First-principles data

Task: estimate the PBE result for a two-dimensional (2D) nanosheet of Y₂Se₃ (yttrium sesquiselenide).
Answer: ionization potential 6.7 eV

Task: estimate the PBEsol result for the (10-10) surface of wurtzite AlAs in P63mc (13.9 Å film).
Answer: theoretical bandgap energy 1.4 eV
In experiments on bulk AlAs (cubic, F-43m), the band gap is 2.16 eV (indirect).

Q: What does SevenNet-l3i5 (machine-learned potential) give for tetragonal K1 Na2 S4 Sb1 in I4̄2m?
A: The cell volume per atom is 26 Å^3/atom.

Q: What does PBEsol give for ZnSnAsSb in R3m?
A: The lattice parameter along the a axis is 4.258 Å, the lattice constant c is 21.19 Å, the mass density is 5.702 g/cm3, the average nearest-neighbour interatomic distance is 2.582 Å and the shortest interatomic distance is 2.481 Å.

Task: estimate the PBE result for the (11-20) surface of SnSi2Ge3 in P3m1 (6.2 Å film, hydrogen-capped).
Answer: E_surf with the bulk solid and H₂ molecules as reference states 0.217 J/m²

Q: What does PW91 give for the (001) facet of orthorhombic Ta1 W2 in Fmmm (20.4 Å thick film)?
A: The E_vac − EF is 4.5 eV.

Task: estimate the PBE+D2 result for Ga substituting for B (GaB) in tetragonal B4 Co1 Fe1 Mo4 in P4/m (25% Ga substitution).
Answer: density of states N(E) averaged over approximately EF ± 0.4 eV 0.697 states/eV per atom, spin polarization P close to the Fermi level -9.75 %, cell spin magnetic moment 2.124 Bohr magnetons and maximum local spin moment 1.990 Bohr magnetons

Task: estimate the PBE result for InGaAl2O6 in R3.
Answer: elastic tensor component C13 96.86 GPa, elastic tensor component C33 306.2 GPa and elastic tensor component C44 88.72 GPa

Task: estimate the MACE-MPA-0+D3(BJ) (machine-learned potential) result for rhombohedral Al1 In1 O3 in R3c (remark: without LO-TO splitting).
Answer: ω_max(Γ) 673 1/cm

Q: What does PET-OMat-S (machine-learned potential) give for the (110) facet of c-boron nitride (6.4 Å thick film)?
A: The specific surface energy is 2.8 J/m².

Task: estimate the MACE-MPA-0 (machine-learned potential) result for a neutral N-site vacancy (VN) (site 3 of 8) in monoclinic ordered Ge₀.₅Si₂.₅N₄ in Pm (28-atom cell, chemical potentials of the pure elements).
Answer: formation enthalpy 4.7 eV

Task: estimate the PBE0@PBE result for a sheet of Hf3ZrSe8 in C2/m (2 layers).
Answer: theoretical lowest direct bandgap 2.006 eV

Q: What does optB86b-vdW give for the (010) facet of orthorhombic Ge1 Ir1 Pt1 Si1 in Pmc2₁ (18.2 Å thick film) (remark: doubtful: it includes the strain energy of another functional's geometry)?
A: The specific surface energy is 2.2 J/m².

Q: What does PBE give for vanadium substituting for Ta in a sheet of Se4 Ta1 W1 (sublattice concentration 1/6)?
A: The lattice parameter along the a axis is 3.388 Å, the length of lattice vector b is 5.882 Å, the thickness between the outermost atoms is 3.410 Å, the ⟨dNN⟩ (dopant site, 6-fold coordination) is 2.519 Å and the ΔA_atom/A_atom is -0.774 %.

Q: What does MACE-MPA-0+D3(BJ) (machine-learned potential) give for hexagonal InGaO₃?
A: The cell volume per atom is 12 Å^3/atom.
In the lab, it shows a volume of 11.42 Å³/atom (diffraction).

Task: estimate the r2SCAN+D3(BJ)-ATM result for trigonal ordered Mg₀.₅Zn₀.₅S₀.₅Se₀.₅ in P3m1.
Answer: arithmetic mean of the Voigt and Reuss shear moduli 23.21 GPa, Hill Young's modulus EH 62.12 GPa, elastic tensor component C11 99.26 GPa, elastic tensor component C12 51.41 GPa, elastic tensor component C13 41.66 GPa and elastic tensor component C33 106.6 GPa

Task: estimate the PBE result for the (112̄0) facet of rhombohedral Pb1 Sn1 Te2 in R3̄m (4.6 Å thick film).
Answer: specific surface energy 0.2 J/m²

Task: estimate the LDA result for a two-dimensional (2D) nanosheet of Br5 I1 Mg1 Sn1 (remark: doubtful).
Answer: E_vac − E_CBM 5.5 eV

Q: What does r2SCAN+rVV10 give for neutral antisite In on the P sublattice (InP) in CuPt-ordered InP₀.₅As₀.₅ in R3m (periodic cell with 28 atoms) (remark: doubtful: the moment doesn't fit the electron count, so bands are partly filled on this k-mesh)?
A: The cell spin magnetic moment is 1.249 Bohr magnetons and the maximum local spin moment is 0.185 Bohr magnetons.

Task: estimate the r2SCAN result for the (10-10) surface of NiAl in R-3m (6.3 Å film).
Answer: density of states N(E) averaged over approximately EF ± 0.2 eV 0.596 states/eV per atom

Q: What does PET-OMat-S (machine-learned potential) give for RuNiSi2 in P21?
A: The cell volume per atom is 12 Å^3/atom.

Q: What does PBEsol give for monoclinic ordered Al₀.₅In₀.₅ScO₃ in Cm (remark: doubtful: the cell and its end members may not have kept one structure)?
A: The mixing energy relative to InScO₃ and AlScO₃ in the C2/m structure is 61.39 meV/atom.

Task: estimate the PET-OMat-S (machine-learned potential) result for monoclinic ordered In₀.₅Ga₀.₅AlSe₂.₅S₀.₅ in Pm.
Answer: formation energy per atom -0.7 eV per atom

Task: estimate the PBEsol result for Nb substituting for Mo (NbMo) in orthorhombic Mo1 Si4 Ti3 in Pmmm (-1.5% biaxial strain in the (010) plane (indexed on the ordered cell), 1 in 4).
Answer: substitutional energy -0.4 eV